First-principles data

When BiKSSe (#160) is calculated with r²SCAN, the crystallographic density Dx is 5.160 g/cc, the average nearest-neighbor distance is 2.974 Å, the a is 4.204 Å, the cell parameter along the c axis is 22.65 Å and the mean distance between the potassium site and the 6 closest atoms is 3.253 Å. When Cu3GeS4 (#121) is calculated with r²SCAN, the D(E) averaged from about 0.2 eV below to about 0.2 eV above EF is 0.574 states/eV per atom. When YCuAg3Zn2 intermetallic (#42) is calculated with GAM, the mean atomic volume is 18.8 A^3/atom. When V8Pd (I4/mmm) is calculated with GGA-PBEsol, the D(E) averaged from about 0.2 eV below to about 0.2 eV above EF is 1.014 states/eV per atom, the G_Hill is 66.88 GPa, the Young's modulus (Voigt–Reuss–Hill average) is 180.9 GPa, the elastic stiffness c11 is 319.9 GPa, the elastic stiffness c12 is 148.9 GPa and the elastic stiffness c13 is 152.3 GPa. We ran GGA-PBEsol on Cu2SiS3 (#36) (under biaxial strain of -3% in the (001) plane) (remark: without LO-TO splitting) and found that its highest phonon wavenumber at q = 0 (without LO–TO splitting) is 570 cm^-1. When orthorhombic tridymite (SiO2) (#20) (under uniaxial strain of +1.6% in the [100] direction, other dimensions fixed) is calculated with M06-SX, the calculated E_gap is 7.87 eV. Experiment gives unstrained SiO2 (amorphous, fused silica) a band gap of 9.0 eV (298 K). We ran MACE-MPA-0 (machine-learned potential) on lutetium silver oxide (Lu3AgO6) (#10) and found that its mean atomic volume is 13.3 A^3/atom. We ran r2SCAN+SOC on Sr8PtAu intermetallic (#12) and found that its mean atomic volume is 47.5 A^3/atom. We ran r2SCAN+SOC on LaZn4In intermetallic (#65) (lattice parameters set to LaCu4In values) and found that its D(E) averaged from about 0.2 eV below to about 0.2 eV above EF is 0.241 states/eV per atom. We ran GGA-PBEsol on MgZrIrIn (F-43m) (remark: without LO-TO splitting) and found that its highest phonon wavenumber at q = 0 (without LO–TO splitting) is 294 cm^-1. When tungsten nitride (W2N) (#194) (under biaxial strain of +1.6% in the (0001) plane) is calculated with r²SCAN (remark: without LO-TO splitting), the highest phonon wavenumber at q = 0 (without LO–TO splitting) is 556 cm^-1. We ran HSE on delta′-NbN (#194) ([0001] axis strained uniaxially by +1.6%) and found that its mean atomic volume is 10.6 A^3/atom. Measurements on unstrained NbN (P63/mmc) find a volume of 10.55 Å³/atom (diffraction). When SrCrF6 (P312) is calculated with PBEsol+U, the mean atomic volume is 15.5 A^3/atom. As measured, SrCrF6 (R-3m) has a volume of 12.52 Å³/atom (diffraction). When Be3Hg3Se4Te2 (#156) is calculated with GGA-PBEsol, the mean atomic volume is 24.2 A^3/atom. We ran HSE on B1 AlN and found that its calculated E_gap is 6.03 eV. As measured, AlN (P63mc) has a band gap of 6.1 eV. When MgScCo4 intermetallic (#216) is calculated with r2SCAN+rVV10, the E_form is -0.17 eV atom⁻¹. We ran LDA+SOC on Sn2CGe (#186) and found that its D(E) averaged from about 0.2 eV below to about 0.2 eV above EF is 0.216 states/eV per atom. When HgPb4Se2Te3 (#160) is calculated with MACE-MPA-0 (machine-learned potential) (remark: without LO-TO splitting), the highest phonon wavenumber at q = 0 (without LO–TO splitting) is 140 cm^-1. We ran GGA-PBEsol on tetragonal GeS2 (I-42d) and found that its a is 5.589 Å, its cell parameter along the c axis is 9.004 Å, its crystallographic density Dx is 3.229 g/cc and its average nearest-neighbor distance is 2.232 Å. When GeS2 (I-42d) is measured, a = 5.48, c = 9.14 Å (II). When GeS2 (orthorhombic, Fdd2) is measured, the density is 3.01 g/cm³ (298 K). We ran WC on Al4CdP4Se (#160) (remark: doubtful: it includes the strain energy of another functional's geometry) and found that its E_form is -0.57 eV atom⁻¹. When ZrHfCS (#160) is calculated with SevenNet-0 (machine-learned potential), the compression modulus is 162 GPa. When In4Al2As3Bi3 (P3m1) is calculated with r²SCAN, the crystallographic density Dx is 6.059 g/cc, the average nearest-neighbor distance is 2.691 Å, the a is 4.416 Å, the cell parameter along the c axis is 22.15 Å and the mean distance between the bismuth site and the 4 closest atoms is 2.820 Å. When GeSb2Se4 (#166) ([0001] axis strained uniaxially by -1.5%) is calculated with PBE0, the calculated E_gap is 0.85 eV. We ran r²SCAN on Al3PAsSb (P3m1) (remark: without LO-TO splitting) and found that its highest phonon wavenumber at q = 0 (without LO–TO splitting) is 423 cm^-1.